First-principles data

DFT (PBEsol) predicts that TaNbP2 [Imm2] (+1% biaxial strain in the (001) plane) has a volume of 15.7 Å³/atom.

DFT (PBE) gives tetragonal V2AlO4 [I41/amd] (under biaxial strain of -1.5% in the (001) plane) a lattice constant a of 5.760 Å, a lattice constant c of 8.434 Å, a density of 4.579 g/cm³, a mean distance to the nearest neighbour of 1.856 Å, a shortest distance from O to its first shell of neighbours of 1.779 Å and a longest distance from O to its first shell of neighbours of 1.779 Å.

DFT (PBE) gives rhombohedral Mg2TiSiO6 [R3] a hole mass (harmonic mean over directions) of 1.666 m_e.

MACE-MPA-0 (machine-learned potential) gives tetragonal WSi2 (under biaxial strain of -1.5% in the (100) plane) an energy relative to the unstrained cell of 12.48 meV/atom and a mean in-plane stress, positive in tension of -9.980 GPa.

DFT (PBE) gives Ga5AlP4As2 [Cm] (remark: doubtful: it includes the strain energy of another functional's geometry) an energy of formation of -0.43 eV/atom.

DFT (PBE) predicts that cubic NiAgCuAl [F-43m] has a calculated band gap of 0.00 eV.

SevenNet-0 (machine-learned potential) predicts that trigonal Mn3PtNi2Sb3 [P3m1] has a volume of 18.3 Å³/atom.

r²SCAN+D3(BJ)-ATM predicts that Nb3WO8 [C2/m] (remark: doubtful: it includes the strain energy of another functional's geometry) has an energy of formation of -2.57 eV/atom.

PBE+D3(BJ) gives 3R-MoS2 (under biaxial strain of +0.5% in the (0001) plane) a volume of 17.3 Å³/atom. As measured, unstrained MoS2 (R3m) has a volume of 17.61 Å³/atom (diffraction).

DFT (PBE) gives Fe3PdN [Pm-3m] (+2.4% biaxial strain in the (001) plane) a calculated band gap of 0.00 eV.

DFT (LDA) predicts that 1T-TiSe2 [P-3m1] (under biaxial strain of -1.6% in the (0001) plane) has a lowest optical phonon at the zone centre (negative if imaginary) of 142.8 cm⁻¹.

revPBE gives HfZr4N5 [I4/m] (+3.6% biaxial strain in the (100) plane) a density of states within about 0.2 eV of the Fermi level of 0.339 states/eV per atom, an energy relative to the unstrained cell of 44.31 meV/atom and a mean in-plane stress, positive in tension of 15.27 GPa.